Simulation summary

orthorhombic ordered Sn0.5Si0.5O2 (010) in Cmmm, thickness t = 15.9 Å; DFT (LDA); IP: 7.42 eV
rhombohedral ordered In0.5Ga0.5S0.5Se0.5 in R3m, V(S)⁰, 28 atoms per supercell; PBE+D3(BJ); mean radial shift ⟨Δr⟩ of the defect's first neighbours (negative if inward): -0.208 Å; maximum host-atom displacement: 0.223 Å
trigonal CdZn2O3 (cadmium zinc oxide) in P3m1, V(Cd)⁰, 24 atoms per supercell; DFT-PBE; mean radial shift ⟨Δr⟩ of the defect's first neighbours (negative if inward): 0.081 Å; maximum host-atom displacement: 0.176 Å
ε-MoO3, atomically thin sheet, 1 monolayer; HSEsol; electron affinity (EA): 6.76 eV; vs experiment: MoO3 (Pnma): electron affinity 6.4 eV
tetragonal ordered PbTe0.25S0.25Se0.5 in P4mm; PET-MAD-S 1.6 (machine-learned potential); volume per atom: 30.7 Å3/atom
monoclinic Ca2Ti2MnO8 (calcium titanium manganese oxide) in C2/m, (110)-oriented surface, thickness t = 10.4 Å; DFT-PBEsol; γ_surf: 0.96 J/m²
orthorhombic ordered Ga0.125Al0.875 in Cmmm; revPBE+D3(BJ); mean density of states in a window of roughly ±0.4 eV centred on EF: 0.383 states/eV per atom
cubic MnFePdSi (manganese iron palladium silicide) in F-43m; DFT-PBEsol; incompressibility: 212 GPa
SnGeS3Se in C2/m; DFT (LDA); incompressibility: 49 GPa
MgCdSTe in P3m1, (11-20) surface, 6.5 Å film; PBEsol+D3(BJ); theoretical smallest direct gap: 2.113 eV
C15 NaPt2, V(Na)⁰, 24 atoms per supercell; rSCAN (remark: doubtful); mean density of states in a window of roughly ±0.4 eV centred on EF: 0.444 states/eV per atom
monoclinic ordered WS1.5Se0.5 in Cm, atomically thin sheet, 1 monolayer; hybrid DFT (HSE06) (remark: doubtful); electron affinity (EA): 3.29 eV
Ga2SeS in R3m, sheet, 1 layer; HSE06@PBE (remark: doubtful); electron affinity (EA): 3.30 eV
monoclinic GaAl5As6 (gallium aluminum arsenide) in Cm, S(As) (site 1 of 6), substitution level 1/18; DFT (r2SCAN); cell parameter a: 14.85 Å; unit cell dimension b: 4.003 Å; unit-cell edge length c: 9.560 Å; average bond length at the dopant site (4 nearest neighbors): 2.464 Å; ΔV_atom/V_atom: -0.096 %
rhombohedral TiMoNH (11-20) in R3m, thickness t = 4.4 Å; DFT-PBE; theoretical bandgap: 0.00 eV
trigonal ordered Cd0.5Hg0.5Se (11-20) in P3m1, thickness t = 8.7 Å; DFT-PBEsol; γ_surf: 0.23 J/m²
cubic ordered AlSb0.75As0.25 in P-43m; DFT-PBE; incompressibility: 53 GPa
orthorhombic Cd2ZnS2Se (100) in Imm2, thickness t = 6.1 Å; HSE06@PBE; IP: 6.50 eV
rhombohedral ordered Ge0.5Sn0.5C (11-20) in R3m, thickness t = 3.4 Å; DFT-PBE; electron work function: 4.13 eV
CdZn2Se3 in P63mc; MACE-MPA-0+D3(BJ) (machine-learned potential); E_form: -0.63 eV per atom
tetragonal intermetallic Mn3Zn2Al in P4/mmm; DFT-PBE; net spin moment: 1.40 Bohr magnetons per atom
Cs2TaCl6 in Fm-3m; DFT-PBE; cell parameter a: 10.62 Å; ρ: 3.658 g cm⁻³; mean NN distance: 2.721 Å; min. internuclear distance: 2.424 Å; vs experiment: a = 10.329 Å (cubic K2PtCl6-type, 300 K, powder XRD)
cubic Rb2MoAgCl6 (rubidium molybdenum silver chloride) in Fm-3m, V(Rb)⁰, 30 atoms per supercell; vdW-DF-C09 (remark: doubtful); total spin moment ms of the cell: 8 Bohr magnetons
orthorhombic ordered Ta0.5Nb0.5N (100) in Imm2, thickness t = 5.9 Å; rev-vdW-DF2; electron work function: 4.43 eV